Task: estimate the DFT (PBE) result for the (001) facet of perovskite CdSnO3 (5.5 Å thin film).
Answer: computed bandgap 0.9 eV
In the lab, bulk CdSnO3 (Pnma) shows a band gap of 3.0 eV (powder).

Task: estimate the SevenNet-0 (machine-learned potential) result for PdAu2 (I4/mmm).
Answer: formation energy -0.1 eV atom⁻¹

Q: What does PET-MAD-S 1.6 (machine-learned potential) give for CuSn4 (Ccce) (remark: doubtful; without LO-TO splitting)?
A: The top zone-centre optical mode is 158 1/cm.

Q: What does rev-vdW-DF2 give for rhombohedral WTe2 (No. 160)?
A: The cell volume per atom is 26 A^3/atom.

Q: What does PBE+D3(BJ) give for an atomically thin sheet of trigonal HfSSe (No. 156) (number of layers: 3)?
A: The ionization potential is 5.7 eV.

Task: estimate the r2SCAN+D3(BJ) result for a sheet of 4H-SnS2 (P63mc) (1 layer).
Answer: ionization potential 7.1 eV
In the lab, SnS2 (P-3m1) shows an ionisation energy of 6.44 eV (single crystal, 300 K, slight surface contamination, possible band bending, XPS).

Q: What does HSE06 hybrid DFT give for monoclinic Mg2CaCl6 (No. 12)?
A: The computed lowest direct bandgap is 6.545 eV.

Task: estimate the r2SCAN meta-GGA result for the (001) surface of monoclinic HfO2 (P21/c) (10.3 Å film).
Answer: E_vac − E_CBM 3.1 eV
Experiment gives HfO2 (phase not stated) an electron affinity of 2.5 eV.

Task: estimate the DFT (PBE) result for the (110) facet of orthorhombic TiVSi4 (No. 22) (8.1 Å thin film).
Answer: average distance from each atom to its closest neighbor 2.471 Å, film thickness measured between the outermost atomic centers 7.104 Å and shortest interatomic contact 2.417 Å

Task: estimate the DFT-LDA result for the (101) facet of tetragonal ZrGeSb (No. 129) (13.8 Å thin film).
Answer: average DOS within approximately ±0.2 eV of the Fermi level 0.355 states/eV per atom

Q: What does RPBE give for the (001) facet of monoclinic Li2CO3 (8.7 Å thin film)?
A: The ionization potential is 5.9 eV.

Q: What does rev-vdW-DF2 give for an atomically thin sheet of hexagonal BP (No. 194) (1-layer)?
A: The E_vac − E_CBM is 4.3 eV.

Q: What does PBE0 give for Sc-site Sn in hexagonal ScTlS2 (No. 194) (12.5% Sn doping)?
A: The computed largest Eg near the Fermi energy is 0.357 eV and the computed energy separation between the highest filled and lowest empty states is 0.000 eV.
In the lab, undoped ScTlS2 (P63/mmc) shows a band gap of 1.51 eV (optical).

Task: estimate the DFT (PBEsol) result for the (110) surface of CoNiB (Fmmm) (7.1 Å film).
Answer: net spin moment 0.3 μB/atom

Task: estimate the DFT (PBEsol) result for monoclinic Na3AsS2Se2 (No. 4).
Answer: directionally averaged hole effective mass (harmonic mean) 0.820 m_0

Task: estimate the r2SCAN meta-GGA result for the (11-20) facet of rhombohedral ZnSnAsSb (No. 160) (4.3 Å thin film).
Answer: E_vac − E_CBM 4.2 eV

Task: estimate the RPBE+SOC result for a sheet of TiSe2.
Answer: average DOS within approximately ±0.4 eV of the Fermi level 0.275 states/eV per atom

Q: What does DFT (PBE) give for a neutral O vacancy (site 4 of 4) in monoclinic Ti3GeO8 (No. 10) (periodic cell with 48 atoms)?
A: The M_tot per cell is 0.000 μB.

Q: What does rev-vdW-DF2 give for the (11-20) facet of trigonal Al3PAs2 (No. 156) (9.9 Å thin film)?
A: The computed lowest direct bandgap is 1.055 eV.

Q: What does PBE0@PBE give for GaAl4Sb5 (Imm2)?
A: The computed lowest direct bandgap is 2.297 eV.
Experimentally, Al0.8Ga0.2Sb (alloy, F-43m) has a band gap of 1.49 eV (300 K, cast ingot, p-type 8.6e17 to 2.8e18 cm-3, optical).

Q: What does DFT (PBEsol) give for monoclinic PdNiSi2 (No. 11)?
A: The formation energy is -0.6 eV atom⁻¹.

Task: estimate the DFT (PBEsol) result for a neutral Si vacancy in FeCo2Si (Fm-3m) (32-atom cell).
Answer: average outward displacement of the defect's nearest neighbors -0.013 Å and maximum atomic displacement in the host lattice 0.039 Å

Task: estimate the r2SCAN meta-GGA result for a neutral Cu vacancy in orthorhombic RbThCuS3 (No. 63) (periodic cell with 36 atoms).
Answer: average outward displacement of the defect's nearest neighbors 0.207 Å and maximum atomic displacement in the host lattice 0.235 Å

Q: What does vdW-DF-C09 give for rhombohedral GeBi2Te4 (No. 166)?
A: The computed lowest direct bandgap is 0.514 eV.
Experimentally, it has a band gap of 0.18 eV.

Task: estimate the DFT (PBEsol) result for the (110) facet of zinc-blende ZnSe (No. 216) (10.0 Å thin film).
Answer: average distance from each atom to its closest neighbor 2.402 Å, film thickness measured between the outermost atomic centers 8.307 Å and shortest interatomic contact 2.376 Å

Task: estimate the PET-OMat-S (machine-learned potential) result for the (001) facet of orthorhombic FeNi4 (No. 71) (6.1 Å thin film).
Answer: specific surface energy 2.4 J/m²

Task: estimate the DFT (PBEsol) result for Sr2TiNbO6 (I4/m).
Answer: average DOS within approximately ±0.4 eV of the Fermi level 0.210 states/eV per atom

Q: What does DFT (PBEsol) give for Rb2KFeF6 (Fm-3m)?
A: The computed largest Eg near the Fermi energy is 1.621 eV.

Task: estimate the DFT (PBE) result for monoclinic Al4In2As5P (No. 8).
Answer: effective mass of electrons 0.08 m_0

Task: estimate the HSE06@PBE result for the (001) facet of monoclinic YNbO4 (No. 13) (10.6 Å thin film).
Answer: computed lowest direct bandgap 5.521 eV
Experiment gives bulk YNbO4 (monoclinic fergusonite, C2/c) a band gap of 4.56 eV (powder, 300 K, diffuse reflectance).

Q: What does DFT (PBE) give for the (010) surface of Hf4ZrC2N3 (Imm2) (6.9 Å film) (remark: doubtful)?
A: The average DOS within approximately ±0.2 eV of the Fermi level is 0.252 states/eV per atom.

Task: estimate the DFT-LDA result for the (0001) facet of hexagonal Rh3Al (No. 194) (6.5 Å thin film).
Answer: work function 5.0 eV